Computed values

Task: estimate the HSE06 hybrid DFT result for Nb<sub>13</sub>LiO<sub>33</sub> in C2/m (+1.5% shear strain between [100] and [010]) (remark: doubtful: the cells may differ in a second way, such as a distortion that only some of them made, so their differences needn't come from the stated change).
Answer: calculated E<sub>gap</sub> 3.3 eV

Task: estimate the GGA-PBEsol result for PdPt<sub>5</sub>Mo<sub>4</sub> in P4/mmm.
Answer: frequency of the lowest Γ-point optical mode (negative values denote imaginary frequencies) 45.08 cm⁻¹

Q: What does r2SCAN meta-GGA give for Ni<sub>3</sub>Pt<sub>2</sub>Mo<sub>3</sub>Mn<sub>2</sub> in P4/mmm (-1% biaxial strain in the (110) plane) (remark: doubtful)?
A: The V/N is 14 Å^3/atom.

Task: estimate the r2SCAN meta-GGA result for Mg2Cu in P4/mmm.
Answer: density 3.138 g/cm3, average nearest-neighbor distance ⟨d<sub>NN</sub>⟩ 2.688 Å, a-axis lattice constant 4.535 Å, c lattice constant 2.886 Å and shortest Cu–X distance (X any atom) 2.688 Å

In experiments on unstrained Co2C (Pnnm), the volume is 9.38 Å³/atom (diffraction).
Task: estimate the r2SCAN meta-GGA result for Co<sub>2</sub>C in Pnnm (-0.75% uniaxial strain along [100]).
Answer: V/N 9 Å^3/atom

Q: What does GGA-PBEsol give for PbTlBr<sub>3</sub> in Pnma?
A: The V/N is 32 Å^3/atom.

Q: What does HSE06 hybrid DFT give for Ba<sub>2</sub>TeSe<sub>2</sub> in I4/mmm?
A: The a-axis lattice constant is 4.553 Å, the c lattice constant is 16.74 Å, the density is 5.361 g/cm3 and the average nearest-neighbor distance ⟨d<sub>NN</sub>⟩ is 3.007 Å.

Q: What does GGA-PBEsol give for Ag2TcFCl5 in I4mm?
A: The calculated E<sub>gap</sub> is 0.0 eV.